DFT results

We ran DFT (PBE) on Si2B2O7 (C2, monoclinic) and found that its mean atomic volume is 12 Å^3/atom.
When KH2PO4 (P1, triclinic) is calculated with r2SCAN+rVV10, the magnetization M is 0.0 μB/atom.
When Na2PrMn2As3 (I4/mmm) is calculated with r2SCAN meta-GGA, the mean atomic volume is 23 Å^3/atom.
When Nb3MnCo4B2 (P4/mbm, tetragonal) is calculated with r2SCAN meta-GGA, the largest site-resolved magnetic moment is 1.14 μ_B, the J_s is 0.39 T and the Fermi-level spin polarization magnitude is 70 %.
We ran r2SCAN meta-GGA on RbMnCl4 (R-3, rhombohedral) and found that its density is 2.80 g cm⁻³, its E_compound − E_competing phases is 26 meV/atom and its E_coh per atom is 3.22 eV/atom.
We ran DFT (PBEsol) on MgTiRh6B (F-43m, cubic) and found that its density is 9.72 g cm⁻³ and its density of states at the Fermi energy is 0.58 per eV per atom.
When Heusler YPd2Sn is calculated with r2SCAN meta-GGA, the E_form is -0.9 eV/atom.
When Ir2Pt2B (P63/mmc, hexagonal) is calculated with r2SCAN meta-GGA, the E_form is -0.1 eV/atom.
When Ca2AuSb (Fm-3m, cubic) (no spin) is calculated with r2SCAN+rVV10, the mean atomic volume is 26 Å^3/atom.
When K2BaSnTe4 (I-42m, tetragonal) is calculated with the RPA on the volume (on PBEsol's orbitals), the V_0 (RPA) is 36.92 Å^3/atom.
We ran r2SCAN+rVV10 on RuP3 (P-1, triclinic) and found that its density is 5.31 g cm⁻³, its E_compound − E_competing phases is 91 meV/atom and its E_coh per atom is 4.86 eV/atom.
When Pd3S4Br2 (C2/m, monoclinic) is calculated with DD-r2SCANH with spin-orbit coupling, the calculated E_gap is 1.1 eV.
We ran r2SCAN+U+rVV10 on RbFeCl3 (Cmmm) and found that its magnetization M is 0.0 μB/atom.
Measurements on NiFe2O4 (inverse spinel, Fd-3m) find an ordered moment of 4.86 μB (for Fe, tetrahedral A site, neutron diffraction). Measurements on NiFe2O4 (spinel, Fd-3m) find a saturation magnetisation of 0.339 T (290 K). We ran r2SCAN meta-GGA on NiFe2O4 (Pmma, orthorhombic) and found that its largest site-resolved magnetic moment is 3.73 μ_B, its J_s is 0.00 T and its energy of the lowest non-ferromagnetic order relative to the ferromagnetic state is -266 meV per magnetic atom.
We ran DFT (PBE) on K2HfTe3 (C2/m, monoclinic) and found that its magnetization M is 0.0 μB/atom.
When Sc3B2N4 (P-1, triclinic) is calculated with r2SCAN meta-GGA, the shear modulus μ is 125 GPa and the Young's modulus E is 304 GPa.
We ran r2SCAN meta-GGA on Ca2ThHfO6 (P21/c) and found that its density is 6.88 g cm⁻³, its E_compound − E_competing phases is 108 meV/atom and its E_coh per atom is 6.97 eV/atom.
We ran DFT (PBE) on CaAuGa (Pnma, orthorhombic) and found that its density is 7.78 g cm⁻³, its E_compound − E_competing phases is -56 meV/atom, its E_coh per atom is 3.24 eV/atom and its density of states at the Fermi energy is 0.45 per eV per atom.
We ran r2SCAN meta-GGA on Co3Ir (P63/mmc, hexagonal) and found that its mean atomic volume is 12 Å^3/atom.
We ran r2SCAN+rVV10 on MgNiBr4 (R-3m, rhombohedral) and found that its mean atomic volume is 25 Å^3/atom.
When LaCuPb (P63mc, hexagonal) is calculated with r2SCAN meta-GGA, the magnetization M is 0.0 μB/atom.
We ran r2SCAN+U on Ca3Co3Fe2O12 (Ia-3d) and found that its calculated smallest valence-to-conduction band separation at the same k-point is 0.94 eV.
Measurements on CsMnBr3 (P63/mmc) find a volume of 32.76 Å³/atom (diffraction). We ran r2SCAN+U on CsMnBr3 (Pm-3m, cubic) and found that its mean atomic volume is 32 Å^3/atom.
We ran r2SCAN+U on Cs5K2Fe2F11 (Cm) and found that its E_form is -2.8 eV/atom.